Simulation summary

EuVO4 [I41/amd] by DFT (LDA) → theoretical E_g 0.00 eV
NaSmP2S6 [P2_1/c], r2SCAN-optimized structure by DFT-HSE06 (remark: 4f levels left out) → theoretical E_g 3.79 eV
CeOs4P12 [Im-3] by PBE0 → theoretical E_g 0.60 eV [experimental value: optical gap 0.3 eV (filled skutterudite, optical)]
lime (calcium oxide), r2SCAN-optimized structure by PBEsol-1/2 → theoretical E_g 6.34 eV [experimental value: band gap 7.0 eV]
wurtzite zinc sulfide, r2SCAN-optimized structure by evGW0 → theoretical E_g 3.97 eV [experimental value: band gap 3.91 eV (2H, 2 K, gap at Gamma)]
spinel silver tungstate, r2SCAN-optimized structure by DD-r2SCANH with spin-orbit coupling → theoretical E_g 4.10 eV [experimental value: band gap 3.21 eV (powder, diffuse reflectance)]
empressite (AgTe), after r2SCAN+rVV10 structural relaxation by DFT-HSE06 → theoretical E_g 0.84 eV [experimental value: band gap 0.73 eV (orthorhombic)]
strontium magnesium fluoride [P2_1], r2SCAN-optimized structure by PBE0 → theoretical E_g 9.86 eV
scheelite-type potassium periodate by revPBE+D3 → theoretical E_g 2.47 eV
Cs3Nb2AsSe11 [Cc] by r2SCANh → theoretical E_g 2.01 eV
wurtzite zinc oxide [P6_3mc], r2SCAN-optimized structure by r2SCAN0 → theoretical E_g 3.53 eV [experimental value: band gap 3.2 eV (wurtzite)]
CoPS3 [C2/m] by rev-vdW-DF2 → theoretical E_g 0.00 eV
antigorite m = 17 (Mg48Si34O85(OH)62) by r2SCAN0 → theoretical E_g 7.52 eV
lanthanum magnesium titanate [P2_1/c], r2SCAN-optimized structure by HSE06 with spin-orbit coupling → theoretical E_g 4.92 eV
LaRhO3 [Pnma] by RPBE → theoretical E_g 0.52 eV [experimental value: band gap 1.6 eV]
Pb3Bi2S6 [Cmcm] by r2SCAN0 (remark: it relaxed far from the starting structure) → theoretical E_g 2.00 eV
gadolinium nitride [Fm-3m] by BEEF-vdW → theoretical E_g 0.00 eV [experimental value: GdN (Fm-3m): band gap 0.95 eV (film, 95 nm, optical absorption)]
Cr [Im-3m] by PBE0 → theoretical E_g 0.41 eV [experimental value: band gap 0 eV (a metal, no gap)]
Na2Ga2GeS6 [Fdd2] by rev-vdW-DF2 → theoretical E_g 2.52 eV [experimental value: band gap 3.1 eV (orthorhombic)]
frankdicksonite (barium fluoride) by DFT-r2SCAN → theoretical E_g 7.29 eV [experimental value: band gap 10.59 eV]
rock-salt vanadium monoxide by HSEsol → theoretical E_g 3.12 eV
perovskite gadolinium scandate by DFT-r2SCAN → theoretical E_g 4.62 eV
lead chromate [P2_1/c] by HSEsol → theoretical E_g 2.87 eV [experimental value: band gap 2.3 eV]
tricobalt tetrasulfide [Fd-3m] by HSE06+D3 → theoretical E_g 1.64 eV
half-Heusler YNiSb, r2SCAN-optimized structure by PBE0 → theoretical E_g 1.03 eV
Tl2SnS3 [C2/m], after r2SCAN+rVV10 structural relaxation by CAM-B3LYP → theoretical E_g 3.87 eV [experimental value: band gap 1.44 eV (indirect)]
Nowotny–Juza LiCdP, r2SCAN-optimized structure by B3LYP → theoretical E_g 1.70 eV [experimental value: band gap 1.3 eV (half-Heusler)]
Li2SO4·H2O [P21], on the r2SCAN structure by B3LYP → theoretical E_g 7.96 eV
orthorhombic barium orthosilicate [Pnma], r2SCAN-optimized structure by G0W0 from HSE06 → theoretical E_g 7.87 eV
double perovskite tricalcium tungstate by rVV10 → theoretical E_g 3.11 eV [experimental value: band gap 3.6 eV (powder, diffuse reflectance)]
lanthanum zirconate pyrochlore by revTPSS → theoretical E_g 4.00 eV
demicheleite-(I) (bismuth sulfoiodide) [Pnma] by r2SCAN+rVV10 → theoretical E_g 2.07 eV [experimental value: optical gap 1.56 eV (light polarised E parallel to c)]